First-principles data

| Compound | Space group | Case | measured | Theory | Remark | Cell volume per atom [A^3/atom] |
|---|---|---|---|---|---|---|
| 1T-NbSe2 | - | at a pressure of 8 GPa | NbSe2 (P-6m2) at ambient pressure: volume 21.56 Å³/atom (diffraction) | DFT (LDA) | - | 18.1 |
| MgCu2SiS4 | I-42m, No. 121 | ε_biax = +0.75% in the (001) plane | unstrained MgCu2SiS4 (Pmn21): volume 18.83 Å³/atom (293 K, diffraction) | mBEEF | - | 18.8 |
| mercury scandium gold silicide HgScAu2Si2 | P-6m2, No. 187 | ε_biax = +4.5% in the (0001) plane | - | DFT (LDA) | - | 18.1 |
| Sr2SeTe | R3m | - | - | PET-OMAD-S (machine-learned potential) | - | 33.1 |
| Ir-Pt-Al compound IrPt2Al2 | C2/m, No. 12 | - | - | DFT-r2SCAN | - | 15.1 |
| Mg2LaYSc2Pt4 | C222, No. 21 | - | - | vdW-DF2 | - | 23.0 |
| barium aluminum vanadium oxide Ba2AlVO6 | Fm-3m, No. 225 | - | - | DFT-PBEsol | - | 11.7 |
| indium copper oxide InCu3O2 | R-3m, No. 166 | at a pressure of 15 GPa | - | DFT-r2SCAN | - | 13.2 |
| Sr2Ag2PAs | P-6m2, No. 187 | - | - | HSE12+SOC | - | 24.2 |
| Zn4SSe3 | P-43m, No. 215 | - | - | MS0 | - | 22.0 |
| YMgAl4 | F-43m | - | - | WC | - | 19.3 |
| Ir-Pt-Ni compound IrPt2Ni | Pmmm, No. 47 | - | - | PET-OMat-S (machine-learned potential) | - | 14.2 |
| MoSi2-type Ti2Zn | - | - | - | SCAN | - | 15.9 |
| nickel aluminum silicide Ni2AlSi2 | P-3m1, No. 164 | - | - | rMS-RPBEl | - | 12.7 |
| zirconium titanium magnesium selenide Zr3Ti3MgSe2 | P-62m, No. 189 | - | - | DFT-PBEsol | - | 17.9 |
| sodium actinium yttrium sulfide Na2AcYS4 | P2/m, No. 10 | at a pressure of 3 GPa | - | DFT-r2SCAN | - | 23.6 |
| Zr2N2O | C2/m | - | - | DFT-HSE06 | - | 14.6 |
| lithium tin nitride LiSnN | P6_3mc, No. 186 | - | - | DFT-r2SCAN | - | 15.1 |
| ZrSn2S2Se4 | P3m1, No. 156 | - | - | DFT (LDA) | - | 23.3 |
| Au2CS3 | P2_1/m, No. 11 | - | - | rVV10 | - | 21.2 |
| calcium lanthanum selenide CaLaSe2 | P4/mmm, No. 123 | - | - | DFT (LDA) | - | 25.8 |
| Ti-V-Mn compound TiV2Mn3 | P4/mmm, No. 123 | - | - | DFT-r2SCAN | doubtful | 13.5 |
| Sc4AsSb2Bi | P2/m | -1.2% biaxial strain in the (001) plane | - | PET-OMAD-S (machine-learned potential) | - | 23.4 |
| CaLaSi2 | Cmcm | - | - | r²SCAN+D3(BJ) | - | 24.3 |